Calculated properties

crystal	symmetry	functional	result	experimental value
bismuth zinc palladium oxide (BiZnPd2O6)	No. 66	r²SCAN+rVV10	net magnetic moment 0.0 μB/atom	-
rubidium potassium oxide (Rb3KO2)	No. 11	DFT-HSE06	calculated band gap 3.1 eV	-
cesium tin sulfide (Cs2SnS3)	No. 12	HSE06 with spin-orbit coupling	excess of the least direct gap over the band gap by HSE06 with spin-orbit coupling 0.00 eV; narrowing of HSE06's band gap by spin-orbit coupling 0.00 eV	-
tantalum technetium oxide (TaTcO4)	No. 2	DFT-r2SCAN	volume 11 Å³/atom	-
Na2SO4-V	-	DD-r²SCANH	excess of the least direct gap over the band gap by DD-r2SCANH 0.03 eV	-
Re3Ru2Be	P-62m	DFT-r2SCAN	formation energy 0.0 eV/atom	-
rubidium potassium nickel carbide (RbK3Ni2C4)	No. 164	r²SCAN+rVV10	density 2.72 g/cm³; energy above competing phases 115 meV/atom; cohesive energy 4.34 eV/atom	-
BaSiF6	No. 148	r²SCAN+rVV10	calculated band gap 9.0 eV	-
Heusler Rh2MnSn	Fm-3m	DFT-PBE	volume 16 Å³/atom	volume = 15.27 Å³/atom (diffraction)
rubidium oxide (Rb2O2)	No. 71	r²SCAN+rVV10	volume 22 Å³/atom	-
ThI2Cl2	No. 15	r²SCAN+rVV10	density 5.55 g/cm³; cohesive energy 4.36 eV/atom	-
Ti-Nb-Ga compound Ti4Nb3Ga	No. 166	DFT-PBE	shear modulus 35 GPa; Young's modulus 97 GPa	-